Calculated properties

* monoclinic AuCdI<sub>3</sub> (C2/m, #12): rVV10 atomic volume 36 A^3/atom
* cubic TiNi<sub>4</sub>Pt (F-43m, #216): SCAN+rVV10 atomic volume 12 A^3/atom
* trigonal Sc<sub>2</sub>InN<sub>3</sub> (P-3m1, #164), +0.5% uniaxial strain along [0001]: DFT (LDA) energy relative to the unstrained structure 0.267 meV/atom, uniaxial stress (+ tensile, − compressive) 1.802 GPa
* orthorhombic Cu<sub>6</sub>SnWSe<sub>4</sub>S<sub>4</sub> (Imm2, #44): PET-MAD-S 1.6 (machine-learned potential) modulus of rigidity (Hill average) 22.42 GPa, Young's modulus (Voigt–Reuss–Hill average) 59.35 GPa, ω<sub>max</sub>(Γ) of the simulation cell 413.1 cm^-1, ΔH<sub>mix</sub> relative to Cu<sub>6</sub>SnWSe<sub>8</sub> (F-43m) and Cu<sub>6</sub>SnWS<sub>8</sub> (F-43m) 2.309 meV/atom, VRH Poisson's ratio 0.323, polycrystalline longitudinal elastic wave velocity v<sub>l</sub> 3.930 km/s
* tetragonal CaIrRuGe<sub>2</sub> (I-4m2, #119): PET-OMat-S (machine-learned potential) ΔH<sub>f</sub> -0.6 eV per atom
* Pb3SrTa2O9 (P63/m): SevenNet-0 (machine-learned potential) bulk modulus 82 GPa
* V5Ru (Cmmm), -1.5% biaxial strain in the (100) plane: SG4 density of states N(E) averaged over approximately E<sub>F</sub> ± 0.2 eV 0.913 states/eV per atom, energy relative to the unstrained structure 5.771 meV/atom, mean in-plane normal stress in the tension-positive convention -4.910 GPa
* TaAlCu4 (F-43m): EAM (force field) modulus of rigidity (Hill average) 49.66 GPa, Young's modulus (Voigt–Reuss–Hill average) 129.7 GPa, elastic constant C<sub>11</sub> 158.8 GPa, elastic constant C<sub>12</sub> 87.98 GPa, elastic constant C<sub>44</sub> 62.28 GPa, VRH Poisson's ratio 0.306
* rhombohedral Ca<sub>2</sub>BN<sub>2</sub>Br (R-3m, #166): DFT (r2SCAN) crystal density 2.957 g/cm3, mean nearest-neighbor separation 1.980 angstrom, a-axis length 3.866 angstrom, c lattice constant 25.88 angstrom, average of the 6 shortest interatomic distances from the Br site 3.122 angstrom [experiment: a = 3.869 Å]
* rhombohedral MgCd<sub>3</sub>S<sub>4</sub> (R3m, #160): hybrid DFT (HSE06) calculated E<sub>g</sub>^dir 2.450 eV
* Fe3CoNi (Cmcm): SOGGA calculated electronic band gap 0.0 eV
* L12 Mn<sub>3</sub>Ge (Pm-3m, #221), +2% biaxial strain in the (001) plane, other dimensions held: DFT (PBEsol) (remark: without LO-TO splitting) highest optical phonon frequency at Γ 285 cm^-1